First-principles data

Formula & Space group & System & experiment & Method & Result \\
\hline
Hg2CdZnI8 & I-42m & - & - & PBE+D3(BJ) & volume 39.1 Å³/atom \\
K2BrI & P4/mmm & (110) facet, 11.9 Å slab & - & WC & ionization energy 5.02 eV \\
ZnTe & - & (110)-cut slab, ~9 Å thick & - & HSE06@PBE & ionization energy 5.73 eV \\
BaCsI3 & Pnma & (100) facet, 9.1 Å slab & - & PBEsol+D3(BJ) & ionization energy 5.98 eV \\
Na & Im-3m & - & volume = 37.98 Å³/atom (78 K, diffraction) & PET-OMat-S (machine-learned potential) & volume 36.9 Å³/atom \\
Ge3C & P6_3mc & (10-10) facet, 6.2 Å slab & - & r²SCAN+rVV10 & density of states within about 0.2 eV of the Fermi level 0.455 states/eV per atom \\
CoFe3 & Cmmm & (010) facet, 7.9 Å slab & - & DFT (PBEsol) & density of states within about 0.2 eV of the Fermi level 0.964 states/eV per atom; spin polarisation near the Fermi level -36.43 %; largest spin moment on one atom 2.685 μB \\
Hf2CN & R-3m & Sn substituting for Hf, 12.5% Sn & - & DFT (PBE) & density of states within about 0.4 eV of the Fermi level 0.280 states/eV per atom \\